First-principles data

r2SCAN+rVV10+SOC predicts that MgPb3S3Se (R3m, No. 160) (remark: doubtful: the gap is so narrow that the bands may be crossed or inverted) has a calculated band gap of 0.09 eV.
DFT (LDA) gives rutile O2Ru a density of states within about 0.2 eV of the Fermi level of 0.579 states/eV per atom.
GAM predicts that B3GaTa3 (Imm2, No. 44) (remark: doubtful: it relaxed to a cell whose proportions differ from the given one's by over 8%) has a density of states within about 0.4 eV of the Fermi level of 0.354 states/eV per atom and an energy of mixing from Ta3B4 and Ta3Ga4 in the Immm structure of 271.1 meV/atom.
DFT (LDA) predicts that Al2Co2Ti (I4/mmm, No. 139) has a formation energy of -0.35 eV per atom.
PET-OMat-S (machine-learned potential) gives K3O4V (I-42m, No. 121) ((001) plane strained biaxially by +1%) a volume of 21.2 Å³ per atom. Experimentally, unstrained K3O4V (I-42m) has a volume of 17.82 Å³/atom (diffraction).
r2SCAN-L gives ordered Ge0.25Si0.75 (P-6m2, No. 187) ((0001) plane strained biaxially by -2%) a volume of 19.9 Å³ per atom.
DFT (LDA) predicts that FrFeF6 (R-3) has a volume of 15.0 Å³ per atom.
DFT-HSE06 predicts that GaAl3PAs3 (Cm) (-1.5% biaxial strain in the (010) plane) has a calculated band gap of 1.95 eV.
DFT-HSE06 predicts that As2Ga5P2Sb (R3m, No. 160) (6 GPa) has a calculated smallest direct gap of 0.795 eV.
HSE06+D3 predicts that BrIPb (R-3m, No. 166) ((0001) plane strained biaxially by -1%) has a lowest optical phonon at the zone centre (negative if imaginary) of 12.54 cm⁻¹.
WC predicts that In3Sb2 (P-3m1, No. 164) (remark: doubtful: it includes the strain energy of another functional's geometry) has a formation energy of 0.02 eV per atom.
PET-MAD-S 1.6 (machine-learned potential) gives KTlGeCl5Br (Imm2) a formation energy of -1.33 eV per atom.